Calculated properties

formula; symmetry; case; measured; method; remark; conduction band minimum below the vacuum level [eV]
ZnMgO2; -; (001) film, approximately 11 Å thick; -; WC; -; 3.10
orthorhombic Ag2SO4; Fddd; (001) surface, 15.3 Å film; -; DFT-PBE; -; 4.85
Mo3SeS5; Cm; sheet, layer number N = 1; -; DFT (LDA); doubtful; 3.91
Cd2SnO4; Pbam; (010) surface, 10.0 Å film; -; DFT (LDA); -; 5.44
(110) calcium sulfate surface; F-43m; 6.0 Å slab; -; DFT-PBEsol; -; 2.18
argutite (germanium dioxide); -; (001) slab, 7.3 Å slab; -; DFT-PBE; -; 6.60
(10-10) B4 zinc oxide surface; -; 8.5 Å slab; electron affinity 4.6 eV ((10-10) face); HSE06@PBE; -; 4.73
(110) tetragonal barium peroxide surface; I4/mmm; 16.0 Å slab; -; DFT-r2SCAN; -; 0.62
antifluorite Li2S; Fm-3m; (110) surface, 10.1 Å film; -; DFT-HSE06; -; 1.72
(001) tetragonal lithium indium oxide surface; -; 9.3 Å slab; -; HSE06@PBE; -; 3.91
(10-10) wurtzite aluminum nitride surface; -; 13.5 Å slab; AlN (P63mc): electron affinity 1.9 eV; DFT-PBE; -; 2.95
(11-20) GaInNSb surface; R3m; 7.7 Å slab; -; DFT-r2SCAN; -; 4.47
(010) Si2CGe surface; Cm; 8.5 Å slab; -; DFT-PBEsol; -; 4.88
(100) Al2AsSb surface; P-4m2; 19.1 Å slab; -; DFT-PBE; -; 4.24
beta-Ge3N4; P63/m; (0001) surface, 7.8 Å film; -; DFT-PBE; -; 5.31
(010) HgP4 surface; P2_1/c; 10.4 Å slab; -; DFT-PBEsol; -; 4.47